DFT results

[r²SCAN] NaPbF3 (#173): maximum thickness-extensional electromechanical coupling k_t² = 20.0 %, maximum longitudinal piezoelectric coefficient d33 = 21.2 pC/N, largest e33 over all crystal orientations = 1.19 C/m2, maximum effective transverse piezoelectric coefficient e31,f = 0.70 C/m2, maximum longitudinal piezoelectric voltage coefficient = 148.4 mV m/N, max. harvester FoM e31,f²/ε = 3.5 GPa
[r²SCAN] NdEr2O3Br3 (#164): V/N = 21.9 Å3/atom
[r²SCAN] calcium chlorite (Ca(ClO2)2) (#5): computed minimum direct energy gap = 3.08 eV
[r2SCAN, harmonic] cotunnite-type calcium dichloride (#62): frequency of the lowest-lying optic mode at the Brillouin-zone centre (r²SCAN, imaginary taken as negative) = 36 cm^-1, r2SCAN maximum zone-center phonon frequency without the nonanalytic correction = 254 cm^-1, softest cell-doubling zone-boundary phonon in r2SCAN (imaginary frequencies given as negative) = 28 cm^-1, softest unstable phonon frequency calculated with the r2SCAN functional (negative, or 0 if there is none) = 0 cm^-1, upper limit of the r2SCAN phonon spectrum = 294 cm^-1, average phonon frequency (r2SCAN) = 157 cm^-1
[optB86b-vdW] germanium monoarsenide (GeAs) (#160): net magnetization = 0.00 Bohr magnetons per atom
[rev-vdW-DF2] NbMoTe4 (#6): density = 7.54 g/cm^3, formation energy ΔEcp relative to the most competing phases = 15 meV atom⁻¹, total DOS at the Fermi energy = 0.60 per eV per atom
[r2SCAN+rVV10] Ba3I5Cl (#44): density = 4.48 g/cm^3, E_coh = 3.88 eV atom⁻¹
[r²SCAN] Cs3GaWO6 (Cmc21): static relative permittivity = 8.1
[r²SCAN] W2B7 (P-3m1), wavelength: 633, thickness: 10: CIE 1976 colour parameter b* = 7, C* = 7, solar absorption efficiency of a flat surface = 50 %, luminous transmittance in daylight (10 nm film) = 25 %, energy width of the hyperbolic regime = 0.00 eV, reflectance contrast between polarisations at 633 nm = 25 points
[HSE06] Zn2(SO4)S (#4): computed minimum direct energy gap = 4.91 eV
[GGA-PBEsol] Ni3CdInS2 (R-3m): E_form = -0.43 eV atom⁻¹
[anisotropic Eliashberg theory in PBEsol] LaTc2Ga2B (#123): superconducting critical temperature Tc (anisotropic Migdal–Eliashberg) = 0.1 K
[anisotropic Eliashberg theory in PBEsol] Y2ReOs3 (P63/mmc): superconducting critical temperature Tc (anisotropic Migdal–Eliashberg) = 11.7 K
[DD-RSH-CAM with spin-orbit coupling] BaZnPF (#129): computed E_gap = 1.73 eV
[r²SCAN] jagüéite (Cu2Pd3Se4): net magnetization = 0.00 Bohr magnetons per atom
[r2SCAN+rVV10] Li3Ge2Cl7 (P1): V/N = 21.0 Å3/atom
[optB86b-vdW] LuThO3Cl (#129): net magnetization = 0.00 Bohr magnetons per atom
[G0W0 with the Bethe-Salpeter equation (from r2SCAN)] ScAlCO (#166): lowest direct excitonic transition energy from G₀W₀ and the Bethe–Salpeter equation = 2.66 eV, computed exciton binding energy included in the optical gap = 0.19 eV
[at 1064 nm, r2SCAN carried to HSE06's gap by Miller's rule] lithium iodate (LiIO3) (#173): largest second-harmonic d coefficient for all-parallel polarisations at a fundamental wavelength of 1064 nm = 7.58 pm/V, Kurtz–Perry effective NLO coefficient dKP at a fundamental wavelength of 1064 nm = 6.30 pm/V, d_eff²/n³ for phase-matched SHG at 1064 nm = 1.633 pm²/V², effective nonlinear coefficient d_eff at 1064 nm in the optimum phase-matching direction = 3.17 pm/V
[HSE06] RbYO2 (#166): computed E_gap = 5.15 eV
[r²SCAN] CaMgPt2 (#194): density = 9.69 g/cm^3, formation energy ΔEcp relative to the most competing phases = 119 meV atom⁻¹, E_coh = 4.62 eV atom⁻¹, total DOS at the Fermi energy = 0.30 per eV per atom
[r²SCAN] YNi2 (Fd-3m): E_form = -0.37 eV atom⁻¹
[r²SCAN] SrCaZnBiAs (#36): net magnetization = 0.00 Bohr magnetons per atom
[r²SCAN] Cs2NaAlSb2 (#72): static relative permittivity = 10.7
[Boltzmann equation in PET-MAD (on a structure that the potential relaxed and DFT didn't)] Hf2ZrGeO8 (#82), temperature: 300: average lattice thermal conductivity at 300 K from the Boltzmann transport equation with a machine-learned potential = 3.80 W/(m K), lattice thermal conductivity along the most conductive direction at 300 K from the Boltzmann transport equation with a machine-learned potential = 4.20 W/(m K), lattice thermal conductivity along the least conductive direction at 300 K (BTE, machine-learned potential) = 3.00 W/(m K), lattice thermal conductivity anisotropy ratio κ_max/κ_min at 300 K (BTE, machine-learned potential) = 1.40, mean lattice contribution to the thermal conductivity at 300 K with all elements monoisotopic (Boltzmann equation, machine-learnt potential) = 3.80 W/(m K), mean relative phonon linewidth at 300 K (BTE, machine-learning potential) = 2.4 %
[r²SCAN] LiPdSi (#216): net magnetization = 0.00 Bohr magnetons per atom
[r2SCAN, from the optical spectrum] TaBr2F2 (#65): free-carrier plasma frequency ωp = 2.42 eV
[r²SCAN] Na2Pd3In (R-3m): compression modulus = 78 GPa
[r2SCAN+rVV10] RuGaAl (#107): V/N = 13.7 Å3/atom
[r2SCAN+D4] hydrogen iodide (HI) (#81): V/N = 30.0 Å3/atom [observed: HI (C2/c): volume = 28.91 Å³/atom (diffraction)]
[r²SCAN] colquiriite lithium calcium aluminium fluoride, temperature: 300: four-phonon scattering rate of heat-carrying phonons normalized to their total rate at 300 K (Boltzmann equation, r2SCAN functional) = 8 %, Λ50 at 300 K (phonon BTE, r2SCAN) = 23.5 nm
[a relaxation time of 10 fs in r2SCAN with spin-orbit coupling] SrGaSiH (#156), temperature: 600, doping: 20: power factor S²σ at optimal electron doping at 600 K for a relaxation time of 10 fs = 37.1 μW/(cm K²), maximum p-type power factor at 600 K (τ = 10 fs) = 20.2 μW/(cm K²)